Simulation summary

HSE06 gives Na3TaO4 (C2/c) a computed band gap of 6.39 eV. r²SCAN gives KCu₄As₂ (#166) a computed band gap of 0.00 eV. HSE06 predicts that CsZnSb (#187) has a computed band gap of 1.20 eV. r2SCAN+rVV10 predicts that BaSn₂I₆ (#166) has a computed band gap of 1.94 eV. HSE06 predicts that Ba15SrTi16O48 (R3m) has a computed band gap of 3.46 eV. HSE06 gives NaBaN (#129) a computed band gap of 0.55 eV. HSE06 gives zinc cyanamide (#160) a computed band gap of 4.06 eV. As measured, ZnCN2 (I-42d) has a band gap of 4.32 eV (indirect gap). r2SCAN+rVV10 gives Y₃Zn₁₁ (#71) a computed band gap of 0.00 eV. G0W0 with spin-orbit coupling predicts that BaPbF6 (C2/m) has a computed band gap of 6.03 eV. GW (G0W0@r2SCAN) predicts that cesium metaarsenite (#40) has a computed band gap of 6.03 eV. r²SCAN predicts that LiMg₂ReO₆ (#146) has a computed band gap of 2.67 eV. r²SCAN predicts that Mg₃TiC (#123) has a computed band gap of 0.00 eV.